## rhombohedral ordered Ga1.5Al0.5O3 (space group R3, no. 146), ε_biax = -0.8% in the (0001) plane
PBEsol results
hole mass (harmonic mean over directions): 1.391 m_e
energy relative to the unstrained cell: 1.896 meV/atom
mean in-plane stress, positive in tension: -4.016 GPa

## monoclinic ordered W0.75Mo0.25Ge0.25Si1.75 (space group Cm, no. 8), ε_biax = -1.2% in the (001) plane
r²SCAN results
calculated band gap: 0.00 eV

## monoclinic TaNb2VO10 (space group Pm, no. 6), at 4.5 gigapascals
PBE+U results
hole mass (harmonic mean over directions): 2.182 m_e

## trigonal C7Si (space group P3m1, no. 156)
PET-OMAD-S (machine-learned potential) results
volume: 6.7 Å³ per atom

## tetragonal Ba3HfTi2O9 (space group P4/mmm, no. 123)
MACE-MPA-0 (machine-learned potential) results
remark: without LO-TO splitting
highest zone-center phonon: 724 cm⁻¹

## orthorhombic BiScO3 (space group Pnma, no. 62), [100] axis strained by +3%, remaining dimensions unchanged
SevenNet-l3i5 (machine-learned potential) results
energy relative to the unstrained cell: 8.311 meV/atom
uniaxial stress, positive in tension: 6.469 GPa

## orthorhombic ordered Ba0.5Sr0.5HfO3 (space group Pmm2, no. 25)
HSE06 results
calculated smallest direct gap: 5.474 eV

## trigonal HfWN2 (space group P-3m1, no. 164), ε_biax = +1% in the (10-10) plane
WC results
density of states within about 0.2 eV of the Fermi level: 0.209 states/eV per atom
mean Fermi velocity: 4.241 10⁵ m/s

## GeSb2Se2Te2, two-dimensional crystal, both in-plane lattice constants changed by -1.5%
HSE06@PBE results
calculated smallest direct gap: 1.109 eV

## monoclinic WReS2Se2 (space group Pm, no. 6), ε_biax = +4.5% in the (001) plane
PBE+D3(BJ) results
remark: doubtful: the average over energy may be far from the value at the Fermi level itself, and can even change the other way
density of states within about 0.4 eV of the Fermi level: 0.426 states/eV per atom

## trigonal CoAuAl (space group P3m1, no. 156)
r²SCAN results
density of states within about 0.2 eV of the Fermi level: 0.372 states/eV per atom
mean Fermi velocity: 5.285 10⁵ m/s
spin polarisation near the Fermi level: 4.74 %
largest spin moment on one atom: 1.575 μB

## AuAsO2 (space group R-3m), on the lattice of AuSbO2
PBE results
mean distance to the nearest neighbour: 2.146 Å
mean distance from the As site to its 6 nearest neighbours: 2.328 Å

## tetragonal ordered AlAs0.5Sb0.5 (space group P-4m2, no. 115), +3% biaxial (001) strain at constant perpendicular cell length
PBEsol results
mean distance to the nearest neighbour: 2.586 Å
shortest distance from Sb to its first shell of neighbours: 2.676 Å
longest distance from Sb to its first shell of neighbours: 2.676 Å

## SnGeSi2O8 (space group Pmmm)
AM05 results
volume: 9.4 Å³ per atom

## PbSe, two-dimensional crystal, at the lattice parameters of SnSe
PBEsol results
lowest optical phonon at the zone centre (negative if imaginary): 38.92 cm⁻¹

## LiNbO3-type MgSiO3, +3% uniaxial deformation along [0001]
PBE results
volume: 8.8 Å³ per atom
measured: unstrained MgSiO3 (Pbca): volume = 10.42 Å³/atom (diffraction)

## tetragonal BaLi2Se2 (space group I4/mmm, no. 139)
PBEsol results
remark: doubtful
electron effective mass: 0.44 electron masses

## monoclinic Sc2O3 (space group C2/m, no. 12), -1.2% uniaxial deformation along [001]
r²SCAN results
calculated smallest direct gap: 4.463 eV
measured: unstrained Sc2O3 (cubic, Ia-3): band gap = 6.0 eV

## Hf2Zr2CN2 (space group R3m)
SevenNet-l3i5 (machine-learned potential) results
bulk modulus: 205 GPa

## SnZnO2 (space group P4mm), at 4.5 GPa
r²SCAN+rVV10 results
lattice constant a: 3.776 Å
lattice constant c: 4.113 Å
density: 6.117 g/cm³
mean distance to the nearest neighbour: 2.034 Å
shortest distance from O to its first shell of neighbours: 1.986 Å
longest distance from O to its first shell of neighbours: 2.175 Å

## tetragonal ordered Ga0.5Al0.5P (space group P-4m2, no. 115), -1.5% uniaxial deformation along [100]
SevenNet-0 (machine-learned potential) results
energy relative to the unstrained cell: 1.204 meV/atom
uniaxial stress, positive in tension: -1.224 GPa

## trigonal PtNiSn2 (space group P-3m1, no. 164)
PET-OMat-S (machine-learned potential) results
shear modulus (Hill average): 42.41 GPa
Young's modulus (Hill average): 113.4 GPa
elastic constant C11: 152.7 GPa
elastic constant C12: 102.7 GPa
elastic constant C13: 82.23 GPa
elastic constant C33: 207.9 GPa

## rhombohedral ordered Sn0.5Si0.5C (space group R3m, no. 160), at the lattice parameters of PbSiC2
PBEsol results
mean distance to the nearest neighbour: 1.993 Å
mean distance from the Sn site to its 4 nearest neighbours: 2.172 Å

## HfSnSeS3, two-dimensional crystal
PBEsol results
lattice constant a: 7.253 Å
lattice constant b: 12.80 Å
mean distance to the nearest neighbour: 2.564 Å
height between the outermost atoms: 3.293 Å
shortest distance from Se to its first shell of neighbours: 2.659 Å
longest distance from Se to its first shell of neighbours: 2.720 Å

## cubic Fe7Ni (space group Im-3m, no. 229), ε_biax = -0.8% in the (111) plane
EAM (force field) results
energy relative to the unstrained cell: 2.024 meV/atom
mean in-plane stress, positive in tension: -3.584 GPa

## rhombohedral CdS (space group R3m, no. 160)
Stillinger-Weber (force field) results
volume: 24.8 Å³ per atom
measured: CdS (F-43m): volume = 24.81 Å³/atom (diffraction)

## trigonal ordered CdSe0.5Te0.5 (space group P3m1, no. 156), ε_biax = +1.5% in the (0001) plane
HSE06 results
calculated band gap: 1.06 eV

## monoclinic CdHg5Te6 (space group C2, no. 5)
PBE results
hole mass (harmonic mean over directions): 0.588 m_e

## rhombohedral ordered Si0.5Ge0.25Sn0.25 (space group R3m, no. 160), [0001] axis strained by +1%, remaining dimensions unchanged
PBE results
density of states within about 0.2 eV of the Fermi level: 0.066 states/eV per atom

## hexagonal LuNi5 (space group P6/mmm, no. 191)
revPBE results
density of states within about 0.2 eV of the Fermi level: 1.015 states/eV per atom
spin polarisation near the Fermi level: -19.59 %
largest spin moment on one atom: 0.337 μB

## orthorhombic ordered Ba0.5Ca0.5CdSi (space group Pmm2, no. 25)
PET-MAD-S 1.6 (machine-learned potential) results
shear modulus (Hill average): 25.28 GPa
Young's modulus (Hill average): 63.81 GPa

## orthorhombic CsRbSnClI5 (space group Imm2, no. 44)
r²SCAN results
lattice constant a: 8.261 Å
lattice constant b: 8.316 Å
lattice constant c: 11.41 Å
density: 4.265 g/cm³
mean distance to the nearest neighbour: 3.051 Å